Q: What does PET-OMat-S (machine-learned potential) give for VIrSi (vanadium iridium silicide) [F-43m] (remark: without LO-TO splitting)?
A: The top zone-centre optical mode is 310 1/cm.

Q: What does rev-vdW-DF2 give for h-boron nitride (sheared by +0.75% between the [11-20] and [1-100] axes) (remark: without LO-TO splitting)?
A: The top zone-centre optical mode is 1351 1/cm.
Experiment gives unstrained BN (hexagonal, P63/mmc) a highest zone-centre phonon of 1370 cm⁻¹ (Lorentz oscillator parameters from literature infrared data).